First-principles data

r2SCAN+rVV10 predicts that AgNi3AuSn in R3m has a formation energy of 0.13 eV/atom.

HSE06 predicts that SnHgS2 (tin mercury sulfide) in #156 (under uniaxial strain of +0.5% in the [11-20] direction) has a lattice constant a of 3.657 Å, a density of 5.204 g/cm³, a mean distance to the nearest neighbour of 2.834 Å, a shortest distance from Sn to its first shell of neighbours of 2.559 Å, a longest distance from Sn to its first shell of neighbours of 2.568 Å and a mean transverse strain of -0.118 %.

r2SCAN predicts that RbAgGaF5 (rubidium silver gallium fluoride) in #47 (remark: without LO-TO splitting) has a highest zone-center phonon of 562 cm-1.

When MgTi2O5 (Cmcm) is measured, the band gap is 3.4 eV (pseudobrookite). r2SCAN+rVV10 gives karrooite (MgTi2O5) in #63 a calculated smallest direct gap of 3.311 eV.

Experimentally, unstrained VO2 (monoclinic M1, P21/c) has a band gap of 0.6 eV. LDA predicts that paramontroseite VO2 in #62 (+2% isotropic strain within the (001) plane) has a calculated band gap of 0.00 eV.

PET-OMAD-S (machine-learned potential) gives MoWTi2Si2Ge6 in #5 a volume of 14.7 Å³/atom.

HSE06 gives Ca2RuZnO6 (calcium ruthenium zinc oxide) in #87 a largest spin moment on one atom of 1.201 μB.

PET-MAD-S 1.6 (machine-learned potential) gives NaLi3Sr2Te4 in Cm a lowest optical phonon at the zone centre (negative if imaginary) of 52.44 cm⁻¹.

HSE06 predicts that ZrNbSb (zirconium niobium antimonide) in #139 (+2% isotropic strain within the (100) plane) has a density of states within about 0.2 eV of the Fermi level of 0.500 states/eV per atom, an energy relative to the unstrained cell of 5.879 meV/atom and a mean in-plane stress, positive in tension of 2.553 GPa.

HSE06 predicts that Ca2AuSb (calcium gold antimonide) in #123 has a density of states within about 0.2 eV of the Fermi level of 0.245 states/eV per atom and a mean Fermi velocity of 7.681 10⁵ m/s.

PBEsol predicts that Ag2HgSiSe3Te in Cm (+1.5% biaxial strain in the (001) plane) has a volume of 26.5 Å³/atom.

DD-r2SCANH predicts that LaBi2O4Br in #123 (uniaxial ε_[100] = +1.6%, ε_⊥ = 0) has a calculated smallest direct gap of 3.330 eV.